Calculated properties

With SevenNet-0 (machine-learned potential), we obtain for ordered AlP0.5As0.25Sb0.25 [P-42m] a V/N of 23 A^3/atom. With PET-OMat-S (machine-learned potential), we obtain for BaSb2 [P21/m] (-1.5% biaxial strain in the (001) plane) a V/N of 36 A^3/atom. With PBE, we obtain for FeB [Cmcm] a V/N of 8 A^3/atom. As measured, FeB (Pnma) has a volume of 8.23 Å³/atom (300 K, diffraction). Calculations on t-Te (+2% uniaxial strain along [11-20]) with PBE+D3 yield a V/N of 34 A^3/atom. Experimentally, unstrained Te (P3121) has a volume of 34.00 Å³/atom (diffraction). With MACE-MPA-0 (machine-learned potential), we obtain for TaTiN2 [Amm2] a V/N of 10 A^3/atom. Calculations on HfSn2Se6 [P-3m1] with rev-vdW-DF2 yield a V/N of 26 A^3/atom. With MACE-MPA-0+D3(BJ) (machine-learned potential), we obtain for ScIn2YN4 [P3m1] a V/N of 16 A^3/atom. With SevenNet-0 (machine-learned potential), we obtain for fcc Ni (at 3 GPa) a V/N of 11 A^3/atom. Experiment gives Ni (Fm-3m) at ambient pressure a volume of 10.94 Å³/atom (diffraction). With rev-vdW-DF2, we obtain for WTaSe2Te2 [P3m1] a V/N of 24 A^3/atom. Calculations on NbW3Se8 [Imm2] (-1% biaxial strain in the (010) plane) with GFN1-xTB (tight binding) yield a V/N of 18 A^3/atom. Calculations on WVSe2Te2 [P-6m2] with rev-vdW-DF2 yield a V/N of 23 A^3/atom. With AM05, we obtain for Al5P3As2 [I-4m2] a V/N of 22 A^3/atom. Calculations on PbHgSeTe [R3m] (at 1 GPa) with PET-OMAD-S (machine-learned potential) yield a V/N of 27 A^3/atom. Calculations on cubic double perovskite Sr2CrReO6 with SevenNet-l3i5 (machine-learned potential) yield a V/N of 12 A^3/atom. Calculations on BiInH6 [P4/mmm] (P4/mmm order with 67% unlike pairs) with MACE-MPA-0 (machine-learned potential) yield a V/N of 16 A^3/atom. With r2SCAN, we obtain for HfTa3 [P-6m2] a V/N of 19 A^3/atom.